Simulation summary

Task: estimate the HSE06 result for Rb$_3$AmF$_8$ (I4/mmm).
Answer: calculated E$_g$^dir 2.50 eV

Q: What does r2SCAN+rVV10 give for K$_3$LiU$_3$S$_8$ (R-3m)?
A: The calculated E$_g$^dir is 0.61 eV and the calculated E$_{gap}$ with SO coupling is 0.42 eV.

Task: estimate the r2SCAN+rVV10 result for Cs$_3$GaS$_3$ (C2/m).
Answer: calculated E$_g$^dir 3.14 eV

Q: What does r2SCAN+rVV10 give for Cs3Tb2YSe6 (C2/m) (remark: 4f levels left out)?
A: The calculated E$_g$^dir is 2.51 eV.

Task: estimate the HSE06 result for C$_{16}$H$_{18}$O$_2$ (Fdd2).
Answer: calculated E$_g$^dir 4.33 eV and calculated E$_{gap}$ with SO coupling 4.30 eV

Task: estimate the HSE06 result for Mg$_5$VO$_6$ (C2/m).
Answer: calculated E$_g$^dir 3.34 eV

Q: What does HSE06 give for SrLaMnN4 (P21/m)?
A: The calculated E$_g$^dir is 2.15 eV and the calculated E$_{gap}$ with SO coupling is 2.11 eV.

Q: What does HSE06 give for chromium oxide trifluoride (P4$_1$)?
A: The calculated E$_g$^dir is 4.02 eV.

Q: What does HSE06 give for Na$_3$Cd$_2$IrO$_6$ (C2/m)?
A: The calculated E$_g$^dir is 1.31 eV.

Task: estimate the HSE06 result for Ba2YCu2InO7 (P4/mmm).
Answer: calculated E$_g$^dir 3.12 eV

Q: What does HSE06 give for Na$_2$Bi$_5$AuO$_{11}$ (P4/mbm)?
A: The calculated E$_g$^dir is 2.63 eV, the calculated E$_{gap}$ with SO coupling is 1.74 eV and the calculated lowest direct bandgap including spin-orbit interaction is 2.38 eV.

Task: estimate the HSE06 result for Cs$_2$RbGaBi$_2$ (Ibam).
Answer: calculated E$_g$^dir 0.70 eV, calculated E$_{gap}$ with SO coupling 0.20 eV and calculated lowest direct bandgap including spin-orbit interaction 0.24 eV

Q: What does HSE06 give for Cs$_4$Ag$_6$S$_5$ (P31m)?
A: The calculated E$_g$^dir is 3.43 eV and the calculated E$_{gap}$ with SO coupling is 3.13 eV.

Task: estimate the r2SCAN+rVV10 result for RbAgCdTe$_2$ (I-4m2).
Answer: calculated E$_g$^dir 1.41 eV and calculated E$_{gap}$ with SO coupling 1.15 eV

Q: What does HSE06 give for K2TiOS2 (C2/c)?
A: The calculated E$_g$^dir is 2.60 eV and the calculated E$_{gap}$ with SO coupling is 2.56 eV.

Q: What does HSE06 give for K$_2$YbMgAs$_2$ (P-4m2)?
A: The calculated E$_g$^dir is 1.36 eV, the calculated E$_{gap}$ with SO coupling is 0.81 eV and the calculated lowest direct bandgap including spin-orbit interaction is 0.87 eV.

Task: estimate the HSE06 result for KLiCdH4 (P63).
Answer: calculated E$_g$^dir 5.21 eV and calculated E$_{gap}$ with SO coupling 5.09 eV

Task: estimate the HSE06 result for Sr$_2$GaNbO$_6$ (Fm-3m).
Answer: calculated E$_g$^dir 4.86 eV and calculated E$_{gap}$ with SO coupling 4.82 eV
Experimentally, Sr2GaNbO6 (I4/m) has a band gap of 3.8 eV (powder, diffuse reflectance).

Q: What does r2SCAN+rVV10 give for C$_{13}$H$_8$Cl$_4$N$_2$ (P-1)?
A: The calculated E$_g$^dir is 3.15 eV.

Q: What does HSE06 give for NaMo$_6$Br$_{13}$ (P-1)?
A: The calculated E$_g$^dir is 3.13 eV.

Task: estimate the HSE06 result for pyrochlore Lu2Ge2O7 (Fd-3m).
Answer: calculated E$_g$^dir 5.49 eV and calculated E$_{gap}$ with SO coupling 5.24 eV

Task: estimate the r2SCAN result for Ca$_2$LuSbO$_6$ (C2/m).
Answer: calculated E$_g$^dir 4.50 eV and calculated E$_{gap}$ with SO coupling 4.21 eV

Q: What does HSE06 give for C₁₂HNF₁₀ (C2)?
A: The calculated E$_g$^dir is 3.92 eV and the calculated E$_{gap}$ with SO coupling is 3.85 eV.

Q: What does HSE06 give for BaAgAsSe$_3$ (C2/m)?
A: The calculated E$_g$^dir is 1.55 eV and the calculated E$_{gap}$ with SO coupling is 1.33 eV.

Q: What does r2SCAN+rVV10 give for K$_2$HfI$_2$Br$_4$ (I4/mmm)?
A: The calculated E$_g$^dir is 2.99 eV and the calculated E$_{gap}$ with SO coupling is 2.71 eV.

Q: What does r2SCAN+rVV10 give for Cl<sub>6</sub>RbTl<sub>2</sub>Tm (R-3, #148) (remark: 4f levels left out)?
A: The calculated E$_g$^dir is 4.44 eV.

Task: estimate the HSE06 result for Ba$_4$SbTe$_2$I (P2/m).
Answer: calculated E$_g$^dir 0.87 eV, calculated E$_{gap}$ with SO coupling 0.72 eV and calculated lowest direct bandgap including spin-orbit interaction 0.72 eV

Q: What does HSE06 give for Mg(H2SO4)2(HSO4)2 (P21/c)?
A: The calculated E$_g$^dir is 8.30 eV and the calculated E$_{gap}$ with SO coupling is 8.30 eV.

Q: What does r2SCAN give for Cs2PdIrO6 (P-3m1)?
A: The calculated E$_g$^dir is 0.97 eV and the calculated E$_{gap}$ with SO coupling is 0.66 eV.

Task: estimate the HSE06 result for Ba$_2$GdNpO$_6$ (Fm-3m).
Answer: calculated E$_g$^dir 3.05 eV

Q: What does r2SCAN+rVV10 give for AcBi$_3$S$_6$ (P2$_1$/m)?
A: The calculated E$_g$^dir is 1.65 eV and the calculated E$_{gap}$ with SO coupling is 1.03 eV.

Q: What does HSE06 give for C15H17Cl2NO2 (P-1)?
A: The calculated E$_g$^dir is 3.53 eV and the calculated E$_{gap}$ with SO coupling is 3.51 eV.